NaCl by LDA => calculated smallest direct gap 4.604 eV; vs lab value: band gap = 8.5 eV (NaCl type)
Zr<sub>2</sub>Se<sub>3</sub>S<sub>3</sub> [Pm, monoclinic] by PBE0@PBE => calculated smallest direct gap 2.054 eV
In6Se5S [Cm] by revPBE+D3(BJ) => calculated smallest direct gap 0.425 eV
TeO3 [Pnma] by RPBE => calculated smallest direct gap 1.129 eV
SnPtS4 [P2/m], sheet, 2 layers by HSE06@PBE => calculated smallest direct gap 2.207 eV
berndtite (SnS<sub>2</sub>) [P-3m1, trigonal], freestanding sheet, thickness 1 layer by LDA+SOC => calculated smallest direct gap 1.709 eV; vs lab value: bulk SnS2 (CdI2 type, P-3m1): smallest direct gap = 2.88 eV (single crystal, forbidden direct transitions, optical absorption)
B4 MgO(11-20), 5.0 Å slab by HSE06+D3(BJ) => calculated smallest direct gap 4.229 eV; vs lab value: bulk MgO (Fm-3m): band gap = 7.8 eV (direct)
SnHfO<sub>3</sub> [R-3, rhombohedral], freestanding sheet, thickness 1 layer by HSE06@PBE => calculated smallest direct gap 5.006 eV
CdMgO<sub>2</sub>(10-10) [R-3m, rhombohedral], 5.4 Å slab by r²SCAN => calculated smallest direct gap 0.657 eV
vacancy-ordered double perovskite Rb<sub>2</sub>SnBr<sub>6</sub>(1 1 1) [Fm-3m, cubic], 12.3 Å slab by r²SCAN => calculated smallest direct gap 1.925 eV
SnO2, (001) film, about 8 Å thick, with Hf for the outermost Sn by PBE0@PBE => calculated smallest direct gap 4.103 eV
Li<sub>2</sub>TaNbO<sub>6</sub>(11-20) [R-3, rhombohedral], 7.8 Å slab by HSE06@PBE => calculated smallest direct gap 4.608 eV
WTiO<sub>4</sub>(1 0 0) [Imm2, orthorhombic], 4.0 Å slab by r²SCAN => calculated smallest direct gap 0.851 eV
B20 RuGe [P2<sub>1</sub>3, cubic] by LDA (remark: doubtful: the gap is so narrow that the bands may be crossed or inverted) => calculated smallest direct gap 0.250 eV; vs lab value: band gap = 0.15 eV (B20 cubic, ceramic, electrical resistivity)
In<sub>3</sub>Ga<sub>3</sub>Se<sub>4</sub>Te<sub>2</sub> [Cm, monoclinic], freestanding sheet, thickness 1 layer by revPBE+D3(BJ) => calculated smallest direct gap 1.531 eV
Rb<sub>2</sub>S<sub>3</sub>(1 0 0) [Cmc2<sub>1</sub>, orthorhombic], 3.7 Å slab by HSE06@PBE => calculated smallest direct gap 2.740 eV
ScAlO3 perovskite [Pnma], (001) surface, 4.9 Å film by GGA-PBEsol => calculated smallest direct gap 3.396 eV
β-Sn3N4 [P63/m] by r²SCAN+rVV10 => calculated smallest direct gap 0.509 eV; vs lab value: Sn3N4 (Fd-3m): band gap = 1.6 eV (powder, soft X-ray absorption and emission spectroscopy)
NaNbO<sub>3</sub> [R3c, rhombohedral] by GGA-PBE => calculated smallest direct gap 2.780 eV; vs lab value: NaNbO3 (Pbcm): smallest direct gap = 4.45 eV (295 K, spectroscopic ellipsometry)
HgGeSe<sub>2</sub> [Pmn2<sub>1</sub>, orthorhombic] by GGA-PBE => calculated smallest direct gap 0.513 eV
Al5As4Sb [R3m], (11-20) surface, 6.1 Å film by revPBE+D3(BJ) (remark: doubtful: the gap is so narrow that the bands may be crossed or inverted) => calculated smallest direct gap 0.079 eV
scheelite-type PbWO<sub>4</sub>(0 0 1), 11.9 Å slab by PBE0@PBE => calculated smallest direct gap 5.027 eV; vs lab value: bulk PbWO4 (I41/a): band gap = 4.7 eV (thermoluminescence and photocurrent)
cubic SrF<sub>2</sub>(1 1 1), 16.9 Å slab by rSCAN => calculated smallest direct gap 7.181 eV
Sr2H3I [P-3m1], (11-20) surface, 8.5 Å film by GGA-PBE => calculated smallest direct gap 2.587 eV